Computed values

r2SCAN meta-GGA run on LaVO2S in P4/mmm, at 8 GPa (remark: doubtful) finished: largest single-site spin moment (m_max) = 1.566 μB
DFT (PBE) run on WMoTe4, sheet, +3% uniaxial strain along a shortest lattice vector (remark: doubtful: the k-points may have missed a band edge, or a crossing of bands) finished: E_vac − E_CBM = 3.88 eV
PET-OMat-S (machine-learned potential) run on Hf3MoN2 in Amm2, +3.6% uniaxial strain along [001], other dimensions held finished: strain energy = 19.87 meV atom⁻¹, uniaxial stress (+ tensile, − compressive) = 10.47 GPa
DFT (PBEsol) run on hcp Ag in P63/mmc finished: mean atomic volume = 16.6 Å^3/atom; vs experiment: volume = 17.81 Å³/atom (diffraction)